orthorhombic CoTeMoO$_6$ (No. 18), nanosheet, 1L nanosheet by rVV10 (remark: not the ground state) → hole conductivity effective mass (directional harmonic mean) 8.301 mₑ, maximum local spin moment 2.555 μ_B
rhombohedral Hf$_2$TaSe$_6$ (No. 148), nanosheet, 2 monolayers by HSE06+D3(BJ) → density of electronic states g(E) within roughly 0.2 eV on either side of the Fermi level 0.344 states/eV per atom
monoclinic Sr$_6$LiMgIn$_4$ (No. 12) by DFT (PBEsol) → incompressibility 26 GPa
CeO$_2$, (111) slab, ~9 Å thick by HSE06 hybrid DFT → ionisation energy 7.21 eV
tetragonal La$_2$Pd$_4$As$_3$Te (No. 115), neutral As-on-Pd antisite (site 3 of 3), 30-atom cell, μ$_i$ = μ$_i$(pure element) by HSE06 hybrid DFT (remark: doubtful: it includes the strain energy of another functional's geometry) → formation energy E$_f$ 2.04 eV
orthorhombic CuZn$_3$Ga(100) surface (No. 63), 4.3-Å-thick slab by DFT (PBEsol) → vacuum work function 4.54 eV
Heusler NbCo$_2$Al (No. 225), Si atom occupying an Al lattice site, site fraction 1/8 by r2SCAN meta-GGA → density of electronic states g(E) within roughly 0.4 eV on either side of the Fermi level 0.199 states/eV per atom, near-E$_F$ spin polarization 94.17 %, total spin magnetic moment of the cell 17 μ_B, maximum local spin moment 1.238 μ_B
Pu2Rh2In (P4/mbm) by DFT (PBEsol) → net magnetization 1.96 μ_B/atom
α-CuInSe$_2$, Ni atom occupying a Cu lattice site, 10% Ni substitution by PBEsol+DMFT → highest long-lived on-site d-electron moment in the paramagnetic (PM) phase 0.921 μ_B, largest instantaneous d-electron local moment 1.038 μ_B
trigonal ZnHfN$_2$ (No. 156), C atom occupying a N lattice site (6-fold site), site fraction 1/18 by DFT-LDA (remark: doubtful: the moment doesn't fit the electron count, so bands are partly filled on this k-mesh) → total spin magnetic moment of the cell 0.554 μ_B, maximum local spin moment 0.126 μ_B
CaTi2Ga4 (I4/mmm), (100) surface, 10.2 Å film by r2SCAN meta-GGA → average nearest-neighbor distance 2.687 angstrom, film thickness t from the outermost nuclear positions 9.440 angstrom, min. internuclear distance 2.496 angstrom
tetragonal Nb$_3$Au$_2$ (No. 139), Ge atom occupying an Au lattice site, site fraction 1/10 by vdW-DF3-opt1 → density of electronic states g(E) within roughly 0.4 eV on either side of the Fermi level 0.603 states/eV per atom
YPd2Sb (P63/mmc), neutral B interstitial, 32-atom cell by r2SCAN+SOC → density of electronic states g(E) within roughly 0.4 eV on either side of the Fermi level 0.475 states/eV per atom
cubic Ti$_3$Pd (No. 223), Nb atom occupying a Ti lattice site, site fraction 1/24 by DFT (PBEsol) → density of electronic states g(E) within roughly 0.4 eV on either side of the Fermi level 1.264 states/eV per atom
TaMoRu₂Ni₂Si₆ (Cm) by r2SCAN meta-GGA → density ρ 7.124 g/cm^3, average nearest-neighbor distance 2.410 angstrom, length of lattice vector a 13.59 angstrom, lattice parameter b 3.917 angstrom, c-axis length 6.790 angstrom, angle β between the conventional lattice vectors a and c 99.50 °
Zn2SeTe (Cm), neutral Se vacancy (site 1 of 3), 36-atom cell, from the pure elements by SevenNet-l3i5 (machine-learned potential) → formation energy E$_f$ 3.18 eV
body-centered cubic Nb, substitutional Rh impurity, site fraction 1/32 by HSE06 hybrid DFT → density of electronic states g(E) within roughly 0.4 eV on either side of the Fermi level 1.092 states/eV per atom
Mn2FeCo (I4/mmm), (100) surface, 6.9 Å film by r2SCAN meta-GGA (remark: doubtful) → vacuum work function 4.50 eV
orthorhombic Ga$_3$NP$_2$(010) surface (No. 44), 5.5-Å-thick slab by r2SCAN meta-GGA → electron affinity 4.89 eV
Ra2Mg2SbPH2 (Pm) by SCAN0 → calculated energy gap 3.10 eV
Fr2MoOCl5 (I4mm), (100) surface, 3.6 Å film by DFT (PBEsol) → ionisation energy 5.13 eV
tetragonal Ta$_2$Ni$_3$(110) surface (No. 129), 6.6-Å-thick slab by HSE06 hybrid DFT (remark: doubtful: it includes the strain energy of another functional's geometry) → γ$_{surf}$ 2.45 J m⁻²
TiCoPtAl (I-4m2) by r2SCAN meta-GGA → length of lattice vector a 3.928 angstrom, c-axis length 7.030 angstrom
AlB2-type UB$_2$ by r2SCAN meta-GGA → density of electronic states g(E) within roughly 0.2 eV on either side of the Fermi level 0.851 states/eV per atom, average band velocity magnitude at E$_F$ 2.707 10⁵ m/s
Cu2VSe4 (P-42m) by r2SCAN+D3(BJ) → density ρ 5.120 g/cm^3, average nearest-neighbor distance 2.320 angstrom, length of lattice vector a 5.505 angstrom, c-axis length 5.287 angstrom, mean nearest-neighbour (NN) distance of selenium for a coordination number of 3 2.351 angstrom
alpha-CaF$_2$, Hf atom occupying a Ca lattice site, site fraction 1/8 by r2SCAN meta-GGA (remark: doubtful: two programs disagree under PBEsol) → maximum local spin moment 0.989 μ_B
monoclinic Sn$_7$Ge$_6$Si$_3$ (No. 6), neutral Ge-site vacancy (site 4 of 6), 32-atom cell, μ$_i$ = μ$_i$(pure element) by r2SCAN+rVV10 → formation energy E$_f$ 0.93 eV
RuCu2Al3 (P4/mmm), (101) surface, 14.2 Å film by r2SCAN meta-GGA → γ$_{surf}$ 2.06 J m⁻²
trigonal InGa$_3$Al$_4$Se$_8$ (No. 156), neutral Ga-site vacancy (site 3 of 3), 48-atom cell, μ$_i$ = μ$_i$(pure element) by DFT-LDA (remark: doubtful: it includes the strain energy of another functional's geometry) → formation energy E$_f$ 1.90 eV
hexagonal Co(0001) surface (No. 191), 6.4-Å-thick slab by DFT (PBEsol) → γ$_{surf}$ 3.17 J m⁻²; vs experimental value: Co (phase not stated): mean surface energy 2.282 J/m² (high temperature, printed temperature unit doubtful)
rhombohedral BiFeO$_3$ by DFT-LDA → maximum local spin moment 3.453 μ_B; vs experimental value: ordered moment 3.9 μB (for Fe, give or take 0.2, including the spin that spreads onto neighbouring oxygen, at 5 K, by inelastic neutron scattering, on a single crystal)
tetragonal Ta$_3$W$_4$Cr (No. 123) by HISS → density of electronic states g(E) within roughly 0.4 eV on either side of the Fermi level 0.478 states/eV per atom